{"compound": "Cs2F4Hg", "space_group": "I4/mmm", "system": "-1.5% (001) biaxial strain", "method": "PBE+D3(BJ)", "volume [Å³/atom]": 22.0}
{"compound": "rhodium monosilicide", "space_group": "P21/c", "system": "-0.75% (001) biaxial strain", "method": "DFT (PBE)", "lattice constant a [Å]": 4.573, "lattice constant b [Å]": 4.562, "lattice constant c [Å]": 5.642, "density [g/cm³]": 8.133, "mean distance to the nearest neighbour [Å]": 2.416, "shortest distance from Rh to its first shell of neighbours [Å]": 2.416, "experiment": "RhSi (P21/c): a = 4.589, b = 4.573, c = 5.524 Å (powder, on the paper's own axes); unstrained RhSi (B20, P213): density 8.5 g/cm³ (X-ray density)"}